## CdGeAs₄P₂ (space group P-6m2)
PET-OMAD-S (machine-learned potential) results
volume: 18.9 Å³ per atom

## RhCo₂ (space group C2/m)
LDA results
density of states within about 0.2 eV of the Fermi level: 1.630 states/eV per atom
spin polarisation near the Fermi level: -6.22 %
largest spin moment on one atom: 1.521 μB

## CoFe (space group Imma)
MACE-MPA-0 (machine-learned potential) results
energy relative to the R-3m order: -1.560 meV/atom

## CdInAlO₄ (space group R3m), +1.6% biaxial strain parallel to (11-20)
MACE-MPA-0+D3(BJ) (machine-learned potential) results
volume: 12.6 Å³ per atom

## Cd3ZnS2Se2 (space group Cmm2)
r2SCAN results
lowest optical phonon at the zone centre (negative if imaginary): 47.25 cm⁻¹
mean electronic relative permittivity: 6.030
long-wavelength refractive index (mean over directions): 2.456

## GeSi₃C₃Sn (space group P3m1), +0.75% biaxial strain parallel to (10-10)
PBEsol results
lattice constant c: 11.59 Å
density: 4.590 g/cm³
mean distance to the nearest neighbour: 1.993 Å
shortest distance from Ge to its first shell of neighbours: 2.291 Å
longest distance from Ge to its first shell of neighbours: 2.400 Å
strain normal to the (10-10) plane: -0.512 %

## W3MoS8 (space group Imm2), +2% biaxial strain in the (010) plane
r2SCAN results
computed band gap: 0.76 eV
experimental value: Mo0.25W0.75S2 (alloy, P63/mmc): optical gap 1.9 eV (1 layer, reflectance contrast at room temperature)

## InGa₄BN₆ (space group P3m1)
PBEsol results
computed smallest direct gap: 0.788 eV

## SnSi₇C₈ (space group P3m1), -3% uniaxial deformation along [11-20]
SevenNet-l3i5 (machine-learned potential) results
volume: 11.0 Å³ per atom

## alpha-Si3N4 (space group P31c), -0.5% biaxial strain in the (10-10) plane
HSE06@PBE results
computed band gap: 6.08 eV
experimental value: unstrained Si3N4 (P31c): optical gap 5.6 eV (powder, diffuse reflectance edge)

## WRe3O12 (space group Pmm2)
rVV10 results
remark: doubtful
density of states within about 0.4 eV of the Fermi level: 0.342 states/eV per atom

## double perovskite Ca₂FeReO₆
PBE+U results
net moment: 0.30 μB per atom
experimental value: saturation moment per atom 0.24 μB (double perovskite)

## TiTaNi₂Al₄ (space group Pmm2)
SevenNet-0 (machine-learned potential) results
remark: doubtful: it relaxed to a cell whose proportions differ from the given one's by over 8%
bulk modulus: 138 GPa

## K₂TeCl₃Br₃ (space group R3m)
PBEsol results
hole mass (harmonic mean over directions): 1.526 m_e

## InGaN₂ (space group P-4m2), -0.5% biaxial strain parallel to (001)
LDA results
remark: without LO-TO splitting
top optical phonon: 633 cm⁻¹

## ZnSiAsSb (space group R3m), +0.5% biaxial strain parallel to (0001)
SevenNet-l3i5 (machine-learned potential) results
volume: 25.3 Å³ per atom

## Cd₂PCl (space group R-3m)
r2SCAN results
energy of formation: -0.50 eV per atom

## LiAg2Sn (space group P42/mmc)
PBEsol results
density of states within about 0.4 eV of the Fermi level: 0.243 states/eV per atom
highest zone-centre vibration of the computed cell: 382.2 cm⁻¹
energy relative to the Fm-3m order: 91.70 meV/atom

## TiO₂ (space group P4₂/nmc)
optB88-vdW results
volume: 10.0 Å³ per atom
experimental value: TiO2 (P42/mnm): volume 10.39 Å³/atom (diffraction)

## Ba2PbTiO6 (space group Pmm2), -1.2% uniaxial strain along [100]
revTPSS results
remark: doubtful
hole mass (harmonic mean over directions): 2.104 m_e

## In₂TeS (space group Ima2), +2% uniaxial deformation along [100]
r2SCAN results
volume: 30.1 Å³ per atom

## IrCo₂Al (space group P4/mmm)
SevenNet-0 (machine-learned potential) results
remark: doubtful: it relaxed to a cell whose proportions differ from the given one's by over 8%
shear modulus (Hill average): 70.93 GPa
Young's modulus (Hill average): 193.9 GPa
elastic constant C11: 361.0 GPa
elastic constant C12: 156.1 GPa
elastic constant C13: 223.1 GPa
elastic constant C33: 269.0 GPa

## Li2MgSb (space group P4/mmm)
PBEsol results
density of states within about 0.2 eV of the Fermi level: 0.213 states/eV per atom
mean Fermi velocity: 8.214 10⁵ m/s

## In₃Cu₅O₄ (space group Cm)
PBE results
volume: 16.6 Å³ per atom

## In₂GaP₃ (space group I-4m2)
PBEsol+D3 results
volume: 23.5 Å³ per atom

## CdCN₂ (space group R-3m)
HSE06@PBE results
computed smallest direct gap: 3.566 eV

## PtSe₂, sheet
LAK results
electron affinity: 4.35 eV

## CuO (space group P4₂/mmc), -2% uniaxial deformation along [110]
AM05 results
computed band gap: 0.00 eV

## zincblende CuBr, +2% biaxial strain in (111), no Poisson relaxation
PBE results
remark: without LO-TO splitting
top optical phonon: 105 cm⁻¹
experimental value: unstrained CuBr (F-43m): highest zone-centre phonon 135 cm⁻¹ (77 K, inelastic neutron scattering)

## ZrTaWN₃ (space group P3m1), P = 20 GPa
PBE results
volume: 10.3 Å³ per atom

## orthorhombic NaOH, +1.5% biaxial strain parallel to (001)
SCAN results
computed band gap: 3.53 eV

## Hf2VN3 (space group I4/mmm)
MACE-MPA-0 (machine-learned potential) results
elastic constant C44: 94.22 GPa
Poisson's ratio (Hill average): 0.307
longitudinal speed of sound in a polycrystal: 6.073 km/s
transverse speed of sound in a polycrystal: 3.202 km/s
elastic Debye temperature: 479.9 K